When IrNa2O3 [C2/m, No. 12] is calculated with HSE06, corrected for spin-orbit coupling, the enthalpy of formation is -1.25 eV atom⁻¹.

When Ba5Ta4O15 [P-3m1] (on the r2SCAN structure) is calculated with G₀W₀@r2SCAN, plus r2SCAN's shift by spin-orbit coupling, the computed direct band gap is 5.00 eV.

We ran r2SCAN on NiLaC2 [Amm2, No. 38] and found that its enthalpy of formation is -0.34 eV atom⁻¹.

In the lab, PrAs (Fm-3m) shows a volume of 26.96 Å³/atom (diffraction). When NaCl-type PrAs is calculated with BEEF-vdW, the V/N is 28.5 Å^3/atom.

We ran PBE0 on tetragonal scheelite BiVO4 [I41/a] (on the r2SCAN structure) and found that its computed band gap Eg is 4.00 eV.

When NiTiSb (F-43m) is measured, the volume is 16.92 Å³/atom (diffraction). We ran rVV10 on NiTiSb [F-43m, No. 216] and found that its V/N is 17.9 Å^3/atom.

In experiments on UO2 (Fm-3m), the ordered moment is 1.74 μB (fluorite, for U, 5 K). We ran r2SCAN0 on uraninite (UO2) and found that its U spin magnetic moment ms is 1.72 Bohr magnetons.

We ran HSE06 on InSmBa2Te5 [Cmc21, No. 36] (r2SCAN+rVV10 optimized structure) (remark: 4f levels left out) and found that its computed direct band gap is 1.35 eV.

Experiment gives ZnO (P63mc) a zone-centre LO phonon of 574 cm⁻¹ (wurtzite, A1, bulk, Raman). We ran r2SCANh on ZnO (remark: the highest of several in any direction) and found that its wavenumber of the LO mode at the zone centre is 588 cm-1.

We ran SCAN on KSb5S8 [Pc, No. 7] and found that its cell length a is 8.332 Å, its lattice constant b is 19.592 Å, its lattice constant c is 12.211 Å and its angle β between lattice vectors a and c is 131.82 deg.

Experimentally, EuS (Fm-3m) has a C11 of 130 GPa (ultrasonic velocity) and a C12 of 11 GPa (cubic, 77 K). We ran B3LYP on rock-salt EuS [Fm-3m] and found that its rigidity modulus μ of the isotropic aggregate is 34.7 GPa, its isotropic Young's modulus is 84.0 GPa, its aggregate Poisson's ratio is 0.209, its second-order elastic constant C11 is 110 GPa, its second-order elastic constant C12 is 17.2 GPa and its second-order elastic constant C13 is 17.2 GPa.

Experimentally, Zn3As2 (P42/nmc) has a = 8.32, c = 11.76 Å (Zn3P2 type). When Zn3As2 [P42/nmc, No. 137] is calculated with r2SCAN+D4, the cell length a is 8.282 Å and the lattice constant c is 11.678 Å.

Experimentally, NaH3Se2O6 (P21/c) has a formation enthalpy of -1316.6 kJ/mol (single crystal, 298.15 K, solution/reaction calorimetry). We ran B3LYP on NaH3Se2O6 [P21/c, No. 14] and found that its enthalpy of formation is -1.02 eV atom⁻¹.

We ran r2SCANh on matlockite-type LaOCl (structure from r2SCAN relaxation) and found that its computed direct band gap is 5.47 eV.

In experiments on BaFe2Se3 (Pnma), the ordered moment is 2.75 μB (for Fe, 5 K, neutron powder diffraction). We ran PBE+U on BaFe2Se3 [Pnma] and found that its Fe spin magnetic moment ms is 3.33 Bohr magnetons.

In the lab, SbSBr (Pnma) shows an optical gap of 2.22 eV (optical absorption). When SbSBr [Pnma, No. 62] is calculated with r2SCAN, corrected for spin-orbit coupling, the computed direct band gap is 2.03 eV.